Simulation summary

crystal	space group	system	theory	remark	result	lab value
ordered Zr₀.₂₅Ti₀.₇₅O₂	C222	-	r2SCAN	doubtful	orientationally averaged effective hole mass (harmonic average) 2.578 m₀	-
In₂AlN₃	P6₃mc	-	HSE06	-	calculated VBM–CBM gap 1.40 eV	-
B20 RuGe	P2₁3	-	mBJ	-	calculated VBM–CBM gap 0.19 eV	band gap 0.15 eV (B20 cubic, ceramic, electrical resistivity)
WNbS₄	P6̄m2	-	r2SCAN	-	calculated VBM–CBM gap 0.00 eV	-
ordered In₀.₅Al₀.₅P	P4̄m2	-	MACE-MPA-0+D3(BJ) (machine-learned potential)	-	bulk modulus 92 GPa	-
InGa₂AlAs₄	P4̄m2	-	PBEsol	-	atomic volume 24.0 Å3/atom	-
BaFe₂P₂O₈	P1̄	-	r2SCAN	-	largest local magnetic moment (spin contribution) 3.647 μB	BaFe2P2O8 (R-3): ordered moment 5 μB (for Fe, powder neutron diffraction)
Rb₂PtSi₂	P3̄m1	-	HSE06	doubtful: the step to a band edge, which was taken from another method's bands, may not hold here	calculated Eg^dir 0.470 eV	-
InGaN2	P-4m2	-	PET-MAD-S 1.6 (machine-learned potential)	-	atomic volume 13.4 Å3/atom	-
hcp cobalt metal	-	-	LDA	without LO-TO splitting	top zone-centre optical mode 292 cm^-1	-
rhombohedral BiFeO3	R3c	+0.75% biaxial strain in the (0001) plane	r2SCAN	-	strain along the (0001) plane normal -0.519 %	-
Hg2PI	R3m	-	PBEsol	-	D_calc 7.426 g cm⁻³; average nearest-neighbour interatomic distance 2.592 Å; lattice parameter a 4.345 Å; cell parameter along the c axis 22.93 Å; mean distance d_avg of the 4 nearest atoms from the I site 3.107 Å	-
BiVSe4	P-6m2	+1.5% biaxial strain in the (0001) plane	AM05	-	electronic density of states near the Fermi level (within about 0.2 eV) 0.588 states/eV per atom; spin polarisation near the Fermi level -13.28 %; largest local magnetic moment (spin contribution) 1.036 μB	-
Li₅SbO₅	C2/m	-	HSE06	-	calculated VBM–CBM gap 4.76 eV	-
Na₂PtSi₂	P3̄m1	-	PBE	-	atomic volume 29.6 Å3/atom	-
Ti₂VCN₂	C2/m	ordered, space group C2/m	LDA (VWN)	doubtful: it includes the strain energy of another functional's geometry	configurational energy (Immm ordering taken as zero) -1.344 meV per atom	-
TiSeTe	-	isolated sheet, cell parameters taken from MoSeTe	PBEsol	doubtful	E_vac − EF 5.10 eV	-
LaSiGeTaO₈	I4̄m2	ε_biax = -1.5% in the (100) plane	PBE	doubtful	average electron effective mass 2.26 m₀	-
3R-ScAgO₂	-	-	SevenNet-l3i5 (machine-learned potential)	-	atomic volume 14.2 Å3/atom	-
HfZr₂VN₄	Pmm2	+2.4% [010] uniaxial strain	LDA	-	electronic density of states near the Fermi level (within about 0.2 eV) 0.492 states/eV per atom; spin polarisation near the Fermi level 17.68 %; largest local magnetic moment (spin contribution) 0.939 μB	-
PbSnS2	R-3m	+1% biaxial strain in the (11-20) plane	PBEsol	-	strain-induced change in total energy 1.611 meV per atom; ⟨σ∥⟩ (tension positive) 1.080 GPa	-
rock-salt hafnium(III) nitride	-	-	PBE	-	lattice parameter a 4.534 Å; D_calc 13.71 g cm⁻³; average nearest-neighbour interatomic distance 2.267 Å; shortest Hf nearest-neighbour distance 2.267 Å; maximum first-shell Hf–neighbour separation r_max 2.267 Å	a = 4.526 Å (cubic), density 13840 kg/m³, or 13.84 g/cm³
Ga2SeS	P-6m2	-1.5% biaxial strain in the (0001) plane	PBEsol+D3	-	atomic volume 21.9 Å3/atom	-
HfSnS4	-	sheet	PBEsol	doubtful: it includes the strain energy of another functional's geometry	formation energy -0.95 eV/atom	-
hafnium(IV) oxide	Pbca	ε_biax = +1.6% in the (001) plane	HSE06@PBE	-	calculated VBM–CBM gap 5.80 eV	unstrained HfO2 (phase not stated): band gap 5.8 eV
CsCu₂Br₃	Cmcm	-	WC	-	atomic volume 27.7 Å3/atom	volume 29.52 Å³/atom (diffraction)
Ti2Pt2GeSi	Pmn21	-0.5% uniaxial strain along [010]	MACE-MPA-0 (machine-learned potential)	-	strain-induced change in total energy 0.189 meV per atom; σ (uniaxial, tension positive) -0.781 GPa	-
K₆MgTe₄	P6₃mc	-	PET-MAD-S 1.6 (machine-learned potential)	-	VRH shear modulus G 6.87 GPa; isotropic Young's modulus in the Voigt–Reuss–Hill (VRH) scheme 18.01 GPa; C11 28.25 GPa; C12 12.81 GPa; C13 12.46 GPa; C33 16.41 GPa	-
ordered Cs₀.₂₅K₀.₇₅Cl	R3̄m	-1.6% [112̄0] uniaxial strain	PBE	-	cell parameter along the c axis 45.88 Å; D_calc 2.328 g cm⁻³; average nearest-neighbour interatomic distance 3.236 Å; shortest Cl nearest-neighbour distance 3.204 Å; maximum first-shell Cl–neighbour separation r_max 3.461 Å; average Poisson strain 0.485 %	-
germanium(II) selenide	-	isolated sheet	HSE06	-	calculated Eg^dir 1.266 eV	-
W₃MoTeSe₇	Pm	ε_biax = +3% in the (001) plane	PBE+D3(BJ)	-	maximum first-shell Se–neighbour separation r_max 2.731 Å; strain along the (001) plane normal -3.620 %	-
ordered Ge₀.₅Si₁.₅C₃	Cm	-	PET-MAD-S 1.6 (machine-learned potential)	-	atomic volume 9.7 Å3/atom	-